With DFT-LDA, we obtain for zinc blende GaN (under uniaxial strain of +2.25% in the [001] direction) an average high-frequency dielectric constant of 6.213 and a static refractive index n(0) averaged over directions of 2.493. As measured, unstrained GaN (zinc blende, F-43m) has an electronic permittivity of 5.35 (single crystal, 300 K) and a refractive index of 2.3 (infrared). Calculations on Sc3InN4 [Pm-3m] (-2.4% isotropic strain within the (001) plane) with GGA-PBE (remark: doubtful) yield an average high-frequency dielectric constant of 11.90 and a static refractive index n(0) averaged over directions of 3.450. Calculations on CdZnSe2 [P3m1] with GGA-PBEsol (remark: doubtful) yield an average high-frequency dielectric constant of 8.007 and a static refractive index n(0) averaged over directions of 2.830. With GGA-PBEsol, we obtain for ZrO2 [P42/nmc] an average high-frequency dielectric constant of 5.594, a static refractive index n(0) averaged over directions of 2.365 and a signed birefringence (nε − nω) of -0.128. Experiment gives ZrO2 (P42/nmc) an electronic permittivity of 4.9 (tetragonal, average over directions). Experiment gives ZrO2 (phase not stated) a size of the birefringence of 0.07. Experiment gives ZrO2 (tetragonal, P42/nmc) a refractive index of 2.05 (film, visible region, approximate). With DFT-LDA, we obtain for BaTiO3 [Amm2] (+2% isotropic strain within the (010) plane) an average high-frequency dielectric constant of 5.831 and a static refractive index n(0) averaged over directions of 2.415. When unstrained BaTiO3 (orthorhombic, Amm2) is measured, the refractive index is 2.395 (at 589 nm, least principal value). When unstrained BaTiO3 (tetragonal perovskite, P4mm) is measured, the electronic permittivity is 5.3 (single crystal, ellipsometry). With GGA-PBEsol, we obtain for SnGe2Si3N8 [C2/m] (remark: doubtful) an average high-frequency dielectric constant of 6.272. With DFT-LDA, we obtain for ScGa2AlN4 [P-42m] an average high-frequency dielectric constant of 5.985. Calculations on ScInN2 [Imma] with GGA-PBEsol (remark: doubtful) yield an average high-frequency dielectric constant of 9.677 and a static refractive index n(0) averaged over directions of 3.111. Calculations on zinc blende InP with PBEsol+D3(BJ) (remark: doubtful) yield an average high-frequency dielectric constant of 11.43 and a static refractive index n(0) averaged over directions of 3.380. As measured, it has an electronic permittivity of 9.5 (zincblende, 298 K) and a refractive index of 3.29 (at 1000 nm). With GGA-PBEsol, we obtain for Mg2CdZnO4 [Pm] (+1.6% isotropic strain within the (001) plane) (remark: doubtful) an average high-frequency dielectric constant of 4.225 and a static refractive index n(0) averaged over directions of 2.055. Calculations on Na6SbBi [P-6m2] with r²SCAN (remark: doubtful) yield an average high-frequency dielectric constant of 8.219 and a static refractive index n(0) averaged over directions of 2.867. With GGA-PBEsol, we obtain for HfZr2SiO8 [C2/m] (under uniaxial strain of -3% in the [100] direction) an average high-frequency dielectric constant of 4.857, a static refractive index n(0) averaged over directions of 2.204 and a lowest Γ-point phonon frequency excluding acoustic modes (imaginary reported as negative) of 15.48 cm^-1.